[CHGNet 0.3.0 (machine-learned potential)] InNbO4 (indium niobium oxide) in P2/c, at 8 gigapascals: cell volume per atom = 12.0 Å^3/atom; vs expt.: InNbO4 (P2/c) at ambient pressure: volume = 11.96 Å³/atom (diffraction)
[r2SCAN+rVV10] C7Mo2Si2Ti3 in R3m, (0001) in-plane biaxial strain of -0.75%: cell volume per atom = 12.1 Å^3/atom